[DFT-PBE] TiVO₃ (R3c) (remark: not the ground state): mean atomic volume = 10.3 Å³/atom
[DFT-PBEsol] GeBiGaSe₄ (I-4m2): density of states at the Fermi energy = 0.296 states/eV per atom
[PET-OMat-S (machine-learned potential)] RbNb₂O₆ (Fd-3m): mean atomic volume = 16.9 Å³/atom
[DFT-PBE] ordered Hf₀.₂₅Zr₀.₇₅O₂ (I-42m): average electron effective mass = 0.80 m_0
[DFT-PBEsol] CrWN₂ (Pmm2), -2% uniaxial strain along [010]: largest N–ligand distance in the first coordination shell = 2.120 angstrom, strain averaged over the two transverse directions = 0.404 %
[DFT-r2SCAN] TiWC₂ (P4/mmm): K0 = 332 GPa
[PET-OMat-S (machine-learned potential)] SnS2 (Fd-3m): mean atomic volume = 24.2 Å³/atom
[PET-MAD-S 1.6 (machine-learned potential)] HfMoN₂ (P-6m2), -2% biaxial strain in the (0001) plane: E_strain = 16.77 meV per atom, mean in-plane stress (negative in compression) = -12.93 GPa
[PBE+D3(BJ)] ordered Mo₀.₇₅W₀.₂₅S₂ (Imm2), +1% biaxial strain in the (010) plane: mean atomic volume = 17.6 Å³/atom
[PBE+D3(BJ)] demicheleite-(Br) (BiSBr) (Pnma), +1.2% uniaxial strain along [010]: calculated bandgap energy = 1.85 eV [experiment: unstrained BiSBr (Pnma): band gap 1.95 eV (experimental value quoted from Springer Materials)]
[DFT-PBE] ordered Sn₀.₅Ge₀.₅Sb₂Te₄, freestanding sheet: ionisation energy = 4.62 eV
[PET-OMat-S (machine-learned potential)] CoRuSi₂ (P4mm): Hill shear modulus = 75.28 GPa, polycrystalline Young's modulus (Hill) = 200.4 GPa, Poisson's ratio from the Hill-averaged bulk and shear moduli = 0.331, longitudinal wave speed cL in a polycrystal = 6.415 km/s, aggregate shear-wave velocity VS = 3.225 km/s, elastic-constant Debye temperature TD = 465.2 K
[r2SCAN+D3(BJ)] InGaSe₂Te (R3m): density of states at the Fermi energy = 0.262 states/eV per atom
[DFT-PBE] ordered Mg₀.₅Zn₀.₅O (Pm), -2.25% biaxial strain in the (001) plane: mean atomic volume = 12.0 Å³/atom
[DFT-PBEsol] Ga2MnSi (Fm-3m) (remark: not the ground state; without LO-TO splitting): highest optical phonon frequency at Γ = 175 cm^-1
[DFT (LDA)] Pt₃Zn₃Sn₂ (Pmm2), -2% uniaxial strain along [100]: DOS within ~0.2 eV of EF = 0.337 states/eV per atom
[DFT-PBE] Ni4AuCuSn2 (Amm2) (remark: doubtful: it includes the strain energy of another functional's geometry): formation energy = -0.07 eV per atom
[PBE+D4] CdI2-type MgI₂: ε(0) = 7.5
[HSEsol] ordered Cd₀.₅Zn₀.₅S₀.₇₅Se₀.₂₅ (P3m1), on the lattice of Mg2Zn2S3Se: calculated smallest valence-to-conduction band gap at the same k-point = 1.721 eV
[DFT-r2SCAN] Ba₂Ta₂O₇ (Imma), +0.75% biaxial strain in the (010) plane: E_strain = 1.193 meV per atom, mean in-plane stress (negative in compression) = 1.890 GPa
[HSE06@PBE] Al₃As₂Sb (I-4m2), +1.5% uniaxial strain along [001]: calculated bandgap energy = 1.76 eV
[PBE0] ordered Ga₀.₂₅Al₀.₇₅P₀.₅Sb₀.₅ (P-4m2), +3% biaxial strain in the (001) plane: calculated bandgap energy = 2.07 eV
[DFT-PBEsol] YF₃ (Pm-3m), started as Pm-3m: lowest ω_opt(Γ) (< 0 if imaginary) = 93.09 cm^-1, one-third of the trace of the high-frequency dielectric tensor = 1.984, directionally averaged long-wavelength refractive index = 1.409, optical anisotropy Δn (ne − no) = 0.000 [experiment: YF3 (Pnma): electronic permittivity 2.397 (along b, 295 K, polarized infrared reflectance), refractive index 1.46 (at 2500 nm)]
[PBE+D3(BJ)] SbNbCl₈ (C2/m): unit-cell parameter a = 11.15 angstrom, b = 5.094 angstrom, cell parameter along the c axis = 10.56 angstrom, mass density = 3.103 g/cc, average nearest-neighbor distance = 2.415 angstrom, lattice angle β of the conventional cell = 117.3 degrees